Calculated properties

crystal; space group; case; theory; remark; result; experiment
YAl3N4; P3m1, no. 156; -; PBEsol; -; formation enthalpy -1.37 eV atom⁻¹; -
MgZnO2; P3m1, no. 156; biaxial ε∥ = -1.5%, (0001) plane; PBEsol; -; V/N 11.7 Å3/atom; -
CsICl2; R-3m; +4.5% shear strain between [0001] and [1-100]; PBE+D3; -; "elastic strain energy 1.492 meV/atom; shearing stress 0.279 GPa"; -
wurtzite CdTe; P63mc; -; PBEsol; -; "calculated density 5.884 g/cm^3; average nearest-neighbor distance 2.801 Å; cell length a 4.569 Å; unit-cell edge length c 7.494 Å; average Cd-site bond length (4 nearest neighbors) 2.802 Å"; density = 5.9 g/cm³ (wurtzite, 300 K), a = 4.57, c = 7.47 Å (wurtzite, 298 K)
ScGa2AlO6; R3, no. 146; -; MACE-MPA-0 (machine-learned potential); -; c44 77.87 GPa; -
Mg5Zn2O7; C2/m, no. 12; -; PBEsol; -; hole effective mass (harmonic mean over directions) 1.570 m_0; -
In2NP; P3m1, no. 156; -; PBEsol; without LO-TO splitting; top zone-centre optical mode 486 cm-1; -
Na2CdSnTe4; I-42m, no. 121; -; PBEsol; -; V/N 29.8 Å3/atom; -
In4AsSb3; P-4m2, no. 115; under 2 GPa pressure; PBE; -; V/N 33.2 Å3/atom; -
SnSiO4; P21/c, no. 14; uniaxially strained by +2% along [100]; PBEsol; -; "longest Si bond length in the first coordination shell 1.895 Å; average lateral strain -0.526 %"; -
Ag4Pd; Ccce, no. 68; -; MACE-MPA-0 (machine-learned potential); -; lowest Γ-point phonon frequency excluding acoustic modes (imaginary reported as negative) -55.42 cm-1; -
WTi2SnS8; C2/m, no. 12; ε = +2% along [001], all other strain components zero; GFN1-xTB (tight binding); -; "density of electronic states g(E) within roughly 0.4 eV on either side of the Fermi level 0.577 states/eV per atom; elastic strain energy 1.610 meV/atom; stress along the uniaxial loading direction (positive for tension) 1.600 GPa"; -
zinc-blende cadmium(II) sulfide; F-43m, no. 216; uniaxially strained by -2% along [001]; PBEsol; -; V/N 24.7 Å3/atom; unstrained CdS (F-43m): volume = 24.81 Å³/atom (diffraction)
Sr2CrMoO8; I-4m2, no. 119; -; MACE-MPA-0 (machine-learned potential); -; "c44 18.28 GPa; Poisson's ratio (Voigt–Reuss–Hill average) 0.349; isotropic aggregate VP 4.627 km s⁻¹; S-wave velocity of the polycrystalline material 2.229 km s⁻¹; θD from elastic constants 290.5 K"; -
manganese diboride (MnB2); P6/mmm, no. 191; under 15 GPa pressure; LDA; -; "density of electronic states g(E) within roughly 0.4 eV on either side of the Fermi level 0.331 states/eV per atom; largest on-site spin moment 1.809 Bohr magnetons"; MnB2 (P6/mmm) at ambient pressure: ordered moment = 2.6 μB (for Mn, 77 K)
defect chalcopyrite ZnGa2S4; I-4; -; PBEsol; -; "lowest Γ-point phonon frequency excluding acoustic modes (imaginary reported as negative) 104.2 cm-1; ε∞ (isotropic average) 6.255; directionally averaged long-wavelength refractive index 2.501; optical birefringence (extraordinary minus ordinary) 0.024"; -
HfV5CN5; P3m1, no. 156; biaxial ε∥ = -2.4%, (0001) plane; r2SCAN; -; V/N 9.0 Å3/atom; -
HfGeSiO6; P2, no. 3; -; PBE; doubtful; hole effective mass (harmonic mean over directions) 2.646 m_0; -
WMo; Cmmm; +2% biaxial strain in the (001) plane, other dimensions held; PBE; doubtful: the k-mesh, or the interpolation on it, may be too coarse; density of electronic states g(E) within roughly 0.2 eV on either side of the Fermi level 0.559 states/eV per atom; -
In5Sn; R32, no. 155; ε_biax = +2% in the (0001) plane, all other strains zero; LDA; -; theoretical VBM–CBM gap 0.00 eV; -
GePb2O6; C2, no. 5; -; PBEsol; doubtful: the gap is so narrow that the bands may be inverted; hole effective mass (harmonic mean over directions) 2.498 m_0; -
MnFe2Co3; Cmmm, no. 65; -; PET-OMat-S (machine-learned potential); -; lowest Γ-point phonon frequency excluding acoustic modes (imaginary reported as negative) 128.9 cm-1; -
rutile titania; -; -; LDA; -; "ε∞ (isotropic average) 7.980; directionally averaged long-wavelength refractive index 2.825"; electronic permittivity = 7.37 (rutile, weighted mean over directions), refractive index = 2.76 (rutile, average)
HfTi2W3N6; P3m1, no. 156; biaxial ε∥ = -2%, (0001) plane; PET-OMAD-S (machine-learned potential); -; "elastic strain energy 15.35 meV/atom; mean in-plane stress (negative in compression) -12.82 GPa"; -
GeC; Cm; -; PBE; -; formation enthalpy 0.71 eV atom⁻¹; -
K2TaNbO6; Fm-3m, no. 225; -; PBE; -; "cell length a 8.054 Å; calculated density 5.696 g/cm^3; average nearest-neighbor distance 2.180 Å"; -
SmSbTe; P4/nmm, no. 129; +1.5% [110]/[001] shear strain; WC; -; magnetization M 1.78 Bohr magnetons per atom; -
In8P7As; Cm, no. 8; biaxial ε∥ = -3%, (010) plane; GFN1-xTB (tight binding); -; V/N 25.9 Å3/atom; -
Ba2ZrSnO6; P4/mmm, no. 123; -; MACE-MPA-0 (machine-learned potential); -; lowest Γ-point phonon frequency excluding acoustic modes (imaginary reported as negative) 79.60 cm-1; -
CaZn3O4; R3m, no. 160; -; PBEsol; -; electron effective mass 0.21 m_0; -
Ta5P6; P63/mcm, no. 193; -; SevenNet-0 (machine-learned potential); -; "isotropic shear modulus μ (Hill approximation) 31.56 GPa; E_VRH 87.55 GPa; c11 183.2 GPa; c12 125.6 GPa; c13 114.6 GPa; c33 128.6 GPa"; -
Sn3Si4C3Ge4; R3m, no. 160; under 2 GPa pressure; r2SCAN+rVV10; -; "cell length a 3.265 Å; unit-cell edge length c 80.69 Å; calculated density 5.317 g/cm^3; average nearest-neighbor distance 2.199 Å; shortest Ge–neighbor distance in the first coordination shell 2.324 Å; longest Ge bond length in the first coordination shell 2.679 Å"; -